DFT results

We ran r²SCAN on LiYMgMoO6 (space group P2_1) and found that its atomic volume is 11.1 Å3/atom.
We ran r²SCAN on TaRhSi (space group Pnma) and found that its atomic volume is 14.5 Å3/atom. In the lab, it shows a volume of 14.51 Å³/atom (diffraction).
When Hf3Ir (space group I-42m) is calculated with r²SCAN, the atomic volume is 20.1 Å3/atom.
We ran r²SCAN on LaMnSbO6 (space group Pna2_1) and found that its atomic volume is 12.1 Å3/atom.
When V2Se3 (space group C2/m) is calculated with r²SCAN+rVV10, the atomic volume is 20.2 Å3/atom.
When NiSO4 (space group Pnma) is calculated with r²SCAN+U, the atomic volume is 11.0 Å3/atom. In experiments on NiSO4 (Cmcm), the volume is 10.68 Å³/atom (diffraction).
When CrSb2S4Br (space group C2/m) is calculated with r²SCAN, the atomic volume is 24.0 Å3/atom.
When BaNb2O6 (space group Pbam) is calculated with r²SCANh, the atomic volume is 13.8 Å3/atom. In the lab, BaNb2O6 (P21/c) shows a volume of 13.86 Å³/atom (diffraction).
We ran r²SCAN+rVV10 on In3Te2 (space group R-3m) and found that its atomic volume is 30.1 Å3/atom.
When DyAgSe2 (space group P2_12_12_1) is calculated with r²SCANh, the atomic volume is 24.8 Å3/atom.
We ran r²SCAN+rVV10 on NaAgCl4 (space group P2_1/c) and found that its atomic volume is 24.0 Å3/atom.
We ran r²SCAN on BaAl(BO3)F2 (space group P-62c) and found that its atomic volume is 12.1 Å3/atom. When BaAl(BO3)F2 (P63/m) is measured, the volume is 12.12 Å³/atom (diffraction).
When zircon DyVO4 is calculated with r²SCAN+rVV10, the atomic volume is 13.1 Å3/atom. In the lab, it shows a volume of 13.34 Å³/atom (diffraction).
When Sr3Ge2O7 (space group P2_1/c) is calculated with r²SCANh, the atomic volume is 16.2 Å3/atom.
We ran HSE06 on MgCrP2O7 (space group C2) and found that its atomic volume is 11.1 Å3/atom.
When BaCdGa4O8 (space group P-31m) is calculated with HSEsol, the atomic volume is 13.1 Å3/atom.